Calculated properties

GGA-PBEsol predicts that KTlAg4Nb2S8 (Pm, no. 6) (remark: without LO-TO splitting) has a highest optical phonon frequency at Γ of 443 cm^-1.
HSE predicts that In2SbTe (P4/mmm, no. 123) (remark: without LO-TO splitting) has a highest optical phonon frequency at Γ of 136 cm^-1.
SevenNet-l3i5 (machine-learned potential) predicts that Ag2CdTiS2Se2 (Fmm2, no. 42) (remark: without LO-TO splitting) has a highest optical phonon frequency at Γ of 380 cm^-1.
PET-OMAD-S (machine-learned potential) gives Sc5SbAs4 (Immm, no. 71) (remark: without LO-TO splitting) a highest optical phonon frequency at Γ of 294 cm^-1.
r²SCAN predicts that PbO2 (I4/m, no. 87) (-1.5% axial strain in the [110] direction) (remark: without LO-TO splitting) has a highest optical phonon frequency at Γ of 630 cm^-1. When unstrained PbO2 (P42/mnm) is measured, the highest zone-centre phonon is 653 cm⁻¹ (Raman).
PET-MAD-S 1.6 (machine-learned potential) predicts that BaSnF6 (Fm-3m, no. 225) (-0.8% biaxial strain parallel to (001)) (remark: without LO-TO splitting) has a highest optical phonon frequency at Γ of 599 cm^-1.
PET-OMat-S+D3(BJ) (machine-learned potential) predicts that AgHSe (Aem2, no. 39) (remark: without LO-TO splitting) has a highest optical phonon frequency at Γ of 2251 cm^-1.
MACE-MPA-0 (machine-learned potential) gives LaRh2Cu4 (I4/mmm, no. 139) (remark: without LO-TO splitting) a highest optical phonon frequency at Γ of 238 cm^-1.